Formula	Symmetry	Case	Theory	Remark	Result	observed
AuLiB$_{2}$C$_{2}$	No. 164	on the lattice of LiAgB2C2	DFT-r2SCAN	-	density of states within about 0.2 eV of the Fermi level 0.206 states/eV per atom	-
GeSi$_{3}$O$_{8}$	No. 65	-0.8% biaxial strain in the (001) plane	DFT-PBEsol	-	lattice constant a 5.940 Å; lattice constant b 5.986 Å; lattice constant c 5.490 Å; density 4.846 g/cm³; mean distance to the nearest neighbour 1.782 Å; shortest distance from Si to its first shell of neighbours 1.763 Å	-
Ir3PdGeSi3	Pm	-	DFT-PBE	doubtful: it includes the strain energy of another functional's geometry	energy of formation -0.6 eV per atom	-
CuAg$_{2}$Co	No. 25	at 3 GPa	DFT-r2SCAN	-	net moment 0.5 μB per atom	-
cubic BaZrO3	Pm-3m	+3% biaxial strain in the (001) plane	GW (G0W0@PBE)	-	theoretical band gap 4.3 eV	unstrained BaZrO3 (perovskite, Pm-3m): band gap 5.0 eV (powder, optical spectroscopy)
GeBi$_{2}$Te$_{4}$	-	free-standing 2D crystal, +0.8% uniaxial strain in its plane, at right angles to a shortest lattice vector	PET-MAD-S 1.6 (machine-learned potential)	-	energy relative to the unstrained cell 0.313 meV/atom; uniaxial stress, positive in tension 0.544 N/m	-
In$_{2}$Zr$_{3}$Sr$_{3}$N$_{2}$	No. 115	-1.2% biaxial strain in the (001) plane	DFT-PBE	-	theoretical band gap 0.0 eV	-
Ba3CoPtO6	C2/c	-	PBE+U	-	lattice constant a 9.688 Å; lattice constant b 10.14 Å; lattice constant c 7.050 Å; β of the conventional cell 93.70 °	-